Simulation summary

ZrTiO4 (space group I-4m2) by DFT (LDA) => calculated minimum direct band gap 2.553 eV; vs experimental value: ZrTiO4 (alloy, Pbcn): band gap = 3.65 eV (diffuse reflectance at room temperature)